DFT results

| Compound | Space group | System | Method | Remark | Calculated lowest direct bandgap [eV] | measured |
|---|---|---|---|---|---|---|
| K2O2 | Cmce | - | HSE06+D3 | - | 4.34 | - |
| K2Au2SnS4 | P-1 | structure relaxed with r2SCAN+rVV10 | HISS | - | 3.36 | - |
| löllingite-type RuAs2 | - | - | HSEsol | - | 1.59 | - |
| NaBaP3O9 | P212121 | r²SCAN-relaxed geometry | G0W0@r2SCAN | - | 9.26 | - |
| NdScO3 | Pnma | on the r2SCAN structure | CAM-B3LYP | 4f levels left out | 9.37 | NdScO3 (Pnma): band gap = 5.52 eV (film, ellipsometry) |
| Cs2CuCl4 | Pnma | - | HSE | - | 2.70 | - |
| pyrophanite (MnTiO3) | R-3 | - | revPBE | - | 1.60 | - |
| LiSrAl3N4 | P-1 | r²SCAN-relaxed geometry | DD-RSH-CAM with spin-orbit coupling | - | 5.20 | - |
| NaFeO2 | Pna21 | - | PBE0 | - | 5.47 | - |
| beta-Nb3Br8 | - | - | BLYP | it relaxed far from the starting structure | 0.38 | optical gap = 0.37 eV (layer-dimerized low-temperature phase, single crystal, FTIR transmission spectroscopy) |
| KInS2 | C2/c | - | B3LYP | - | 3.28 | - |
| rocksalt YbTe | - | - | HSEsol | - | 1.53 | - |
| CsCdAuS2 | Cmme | on the r2SCAN+rVV10 structure | evGW0 | - | 4.09 | - |
| eitelite Na2Mg(CO3)2 | - | - | r2SCAN+rVV10 | - | 5.40 | - |
| Tl2TeBr6 | P4/mnc | - | HSE06, corrected for spin-orbit coupling | - | 2.71 | optical gap = 2.06 eV (optical) |
| Tm2CdS4 | Fd-3m | - | r2SCANh | 4f levels left out | 2.20 | band gap = 2.4 eV (spinel) |
| K2Ce(PO4)2 | I41/amd | r²SCAN-relaxed geometry | r2SCAN0 | - | 4.19 | K2Ce(PO4)2 (P21/c): band gap = 2.46 eV (optical absorption) |
| lawsonite (CaAl2Si2O7(OH)2·H2O) | Cmcm | - | r2SCANh | - | 7.05 | - |
| LiBaB9O15 | R-3c | on the r2SCAN structure | CAM-B3LYP | - | 10.45 | - |
| barite-type PbSO4 | - | - | optB88-vdW | - | 4.35 | - |
| HgCl2 | Pnma | - | revPBE | it relaxed far from the starting structure | 3.56 | band gap = 4.4 eV |
| Ba3Dy2P4S16 | Pbcn | - | vdW-DF2 | 4f levels left out | 2.20 | - |
| bismuthinite (Bi2S3) | Pnma | - | GGA-PBEsol | - | 1.27 | Bi2S3 (Pnma): smallest direct gap = 1.7 eV (electrodeposited film) |
| jamesonite (Pb4FeSb6S14) | - | - | HSE06+D3 | D3 may have made this false | 1.69 | - |